Computed values

r²SCAN+U run on triclinic TiV₁₅O₂₄ (space group P1, no. 1) finished: volume = 10 Å³/atom
r2SCAN run on Li3FeSi2O7 (space group P63) finished: volume = 10 Å³/atom
revTPSS run on monoclinic Ca₂PdSi (space group P2₁/m, no. 11) finished: volume = 24 Å³/atom
r2SCAN run on CaSeO4 (space group I41/a) finished: volume = 12 Å³/atom
PBEsol run on AuGa (space group Pnma) finished: volume = 17 Å³/atom; vs observed: volume = 17.14 Å³/atom (diffraction)
r2SCAN run on trigonal Ti₃NbIn₂C₂ (space group P3m1, no. 156) finished: volume = 15 Å³/atom
r2SCAN run on orthorhombic Y₂MnS₄ (space group Cmc2₁, no. 36) finished: volume = 22 Å³/atom
r2SCAN run on monoclinic BaSe₂O₅ (space group P2₁/c, no. 14) finished: volume = 16 Å³/atom
HSE06+D3 run on C15H8O2NF3 (space group Cc) finished: volume = 11 Å³/atom
r2SCAN run on rhombohedral CeB₂C (space group R-3m, no. 166) finished: volume = 12 Å³/atom; vs observed: volume = 11.85 Å³/atom (diffraction)
r2SCAN run on rhombohedral Sc₃TiO₆ (space group R-3, no. 148) finished: volume = 12 Å³/atom
r²SCAN+rVV10 run on rhombohedral Bi₆WO₁₂ (space group R-3, no. 148) finished: volume = 15 Å³/atom
r2SCAN run on alpha-Ta₂C finished: volume = 14 Å³/atom; vs observed: volume = 13.77 Å³/atom (293 K, diffraction)
r2SCAN run on M23C6-type Mo₂Cr₂₁C₆ finished: volume = 11 Å³/atom
r2SCAN run on monoclinic Na₂CN₂ (space group C2/m, no. 12) finished: volume = 13 Å³/atom
r2SCAN run on KMgBr3 (space group Pnma) finished: volume = 29 Å³/atom
r2SCAN run on tetragonal ThGeTe (space group I4/mmm, no. 139) finished: volume = 27 Å³/atom
r²SCAN+rVV10 run on LiZnP (space group F-43m) finished: volume = 15 Å³/atom; vs observed: volume = 16.08 Å³/atom (diffraction)
HSEsol run on La2SnSe5 (space group Pbam) finished: volume = 25 Å³/atom
r2SCAN run on orthorhombic Y₃MnO₇ (space group Amm2, no. 38) finished: volume = 12 Å³/atom
r²SCAN+rVV10 run on rhombohedral Sr₃(AsO₄)₂ (space group R-3m, no. 166) finished: volume = 14 Å³/atom
r2SCAN run on Ni7Pd3 (space group C2/m) finished: volume = 12 Å³/atom
MS2 run on cubic TaRuBe₄ (space group F-43m, no. 216) finished: volume = 10 Å³/atom
r2SCAN run on perovskite YCrO₃ finished: volume = 11 Å³/atom
r2SCAN run on Ti4Co4Ge7 (space group I4/mmm) finished: volume = 14 Å³/atom
r²SCAN+rVV10 run on tetragonal LaPdGa₃ (space group I-4m2, no. 119) finished: volume = 19 Å³/atom
r2SCAN run on orthorhombic CoAl₆ (space group Cmcm, no. 63) finished: volume = 15 Å³/atom
r2SCAN run on rhombohedral Y2Fe17 (space group R-3m) finished: volume = 14 Å³/atom
r2SCAN run on monoclinic MgMnTe₄ (space group P2₁/c, no. 14) finished: volume = 29 Å³/atom
r²SCAN+rVV10 run on trigonal CuScS₂ (space group P3m1, no. 156) finished: volume = 18 Å³/atom; vs observed: volume = 18.40 Å³/atom (diffraction)
r2SCAN run on Mn3Pd7 (space group C2/m) finished: volume = 15 Å³/atom
r2SCAN run on trigonal Sc₃Ni₂Ir (space group P-3m1, no. 164) finished: volume = 16 Å³/atom